First-principles data

* CaMg2Sb2 (P-3m1): LDA (VWN) calculated smallest direct gap 1.330 eV
* lead tin sulfide (Pb3SnS4) (#166), +1.2% isotropic strain within the (0001) plane: r2SCAN meta-GGA calculated smallest direct gap 0.403 eV
* lutetium aluminum gallium nitride (LuAl2GaN4) (#25): r2SCAN meta-GGA calculated smallest direct gap 3.093 eV
* gallium(III) nitride, -1.2% [11-20] uniaxial strain: DD-r2SCANH calculated smallest direct gap 3.523 eV; vs measured: unstrained GaN (P63mc): band gap = 3.5 eV (bulk)
* ordered Cs0.25K0.75Cl (#65), +3% isotropic strain within the (010) plane: DFT (PBEsol) calculated smallest direct gap 4.774 eV
* rock-salt SrSe (Fm-3m), -3.6% biaxial strain in the (001) plane: HSE06 hybrid DFT calculated smallest direct gap 3.549 eV; vs measured: unstrained SrSe (NaCl structure, Fm-3m): smallest direct gap = 4.47 eV (2 K, at X)
* delta-gallium(II) selenide: HSE06+D3(BJ) calculated smallest direct gap 1.871 eV; vs measured: GaSe (P63mc): band gap = 2.3 eV (film, 3 layers, 77 K, scanning tunnelling spectroscopy)
* Na2CdGeSe4 (I-42m): DFT (PBEsol) calculated smallest direct gap 1.262 eV
* cesium platinum hydride (Cs2PtH4) (#139): MS2 calculated smallest direct gap 2.817 eV
* rock salt barium monoxide (#225), -0.5% isotropic strain within the (110) plane: DD-r2SCANH calculated smallest direct gap 4.114 eV; vs measured: unstrained BaO (NaCl type, Fm-3m): smallest direct gap = 3.98 eV (single crystal, 2 K, direct gap at X point)
* yttrium oxyselenide (#164), -3% [11-20] uniaxial strain, lateral dimensions fixed: r2SCAN meta-GGA calculated smallest direct gap 2.830 eV
* ordered InAs0.2Sb0.8 (#82): HSE12 calculated smallest direct gap 0.452 eV
* Ca4BiTe2Br (#139), P = 1.5 GPa: HSE06 hybrid DFT calculated smallest direct gap 1.676 eV
* yttrium scandium aluminum nitride (YScAlN3) (#156), +1% [0001] uniaxial strain: LAK calculated smallest direct gap 2.178 eV
* Lu2Cl3I3 (P-6), on the lattice of La2Cl3I3: SG4 calculated smallest direct gap 2.979 eV
* hafnium tin oxide (HfSn2O6) (#8): HSE06 hybrid DFT calculated smallest direct gap 3.948 eV
* indium gallium antimonide (InGa2Sb3) (#21): HSE06 hybrid DFT calculated smallest direct gap 0.420 eV, hole mass (harmonic mean over directions) 0.063 m_e
* magnesium germanium nitride (#166), -1% isotropic strain within the (10-10) plane: TASK calculated smallest direct gap 4.487 eV; vs measured: MgGeN2 (Pna21): band gap = 4.28 eV (film, optical transmittance)
* GaB3N3P (#160): HSE06 hybrid DFT calculated smallest direct gap 2.167 eV
* ordered Ga0.5Al0.5N (#160), +2% biaxial (10-10) strain at constant perpendicular cell length: HSE06 hybrid DFT calculated smallest direct gap 3.513 eV
* Te2Se (R3m), -1% biaxial strain in the (0001) plane: HSE06+D3(BJ) calculated smallest direct gap 1.007 eV
* ordered AlAs0.25Sb0.75 (#121), in the unit cell of Ga4AsSb3: DFT (PBEsol) calculated smallest direct gap 0.976 eV
* barium yttrium fluoride (BaYF5) (#123), -2.25% isotropic strain within the (001) plane: HISS calculated smallest direct gap 9.746 eV
* ordered In0.25Ga0.75Sb (#115): HSE06 hybrid DFT calculated smallest direct gap 0.534 eV; vs measured: In0.25Ga0.75Sb (alloy, F-43m): band gap = 0.5 eV (polycrystal, 300 K, electrical and optical)